First-principles data

We ran r2SCAN on GdBiFe2O6 [#31] and found that its volume per atom is 11.7 Å^3/atom.

When MoGeSi [#129] is calculated with r2SCAN, the volume per atom is 14.2 Å^3/atom.

We ran r2SCAN on ScPt2Zn [#139] and found that its volume per atom is 15.6 Å^3/atom.

When HgTi2O5 [#2] is calculated with r2SCANh, the volume per atom is 13.7 Å^3/atom.

When CuGaSi2As4 [#82] is calculated with r2SCAN, the volume per atom is 21.0 Å^3/atom.

We ran r2SCAN on Sc4Zr5 [P6/mmm] and found that its volume per atom is 23.5 Å^3/atom.

When MgZr3O [#63] is calculated with r2SCAN, the volume per atom is 18.5 Å^3/atom.

When Ti3P-type Ta3Ge is calculated with PBEsol, the volume per atom is 17.0 Å^3/atom.

When Mg5Al16O3 [#139] is calculated with r2SCAN, the volume per atom is 15.0 Å^3/atom.

When Ra3Pd2S [Cmmm] is calculated with r2SCAN, the volume per atom is 35.0 Å^3/atom.

When LaTe2S [#63] is calculated with PBEsol, the volume per atom is 27.9 Å^3/atom.

When Li2Cd3GeTe3Se2S [Cm] is calculated with r2SCAN+rVV10, the volume per atom is 29.3 Å^3/atom.

We ran PBEsol on Ga4Si [#87] and found that its volume per atom is 17.1 Å^3/atom.

When KTaSi2O7 [#100] is calculated with r2SCAN, the volume per atom is 14.0 Å^3/atom.

When NaGa3(N3)N3 [#31] is calculated with r2SCAN, the volume per atom is 12.0 Å^3/atom.

We ran r2SCAN+rVV10 on LiSb2 [Fm-3m] and found that its volume per atom is 23.9 Å^3/atom.

When Nb7In [#229] is calculated with r2SCAN+rVV10, the volume per atom is 18.2 Å^3/atom.

We ran r2SCAN+rVV10 on Cs3InSbAs [#46] and found that its volume per atom is 42.8 Å^3/atom.

We ran r2SCAN+rVV10 on SO2 [#41] and found that its volume per atom is 16.9 Å^3/atom. Experimentally, it has a volume of 18.45 Å³/atom (143 K, diffraction).

When MgAl2As2S [#36] is calculated with HSE06, the volume per atom is 22.9 Å^3/atom.

When Ca4MgAl10C10 [#164] is calculated with r2SCAN, the volume per atom is 12.6 Å^3/atom.

We ran r2SCAN on Zr6O5 [Imm2] and found that its volume per atom is 13.9 Å^3/atom.

When TaMnRu2 [#225] is calculated with r2SCAN, the volume per atom is 14.8 Å^3/atom.

We ran HSE06 on Be5Si2N6 [#5] and found that its volume per atom is 7.7 Å^3/atom.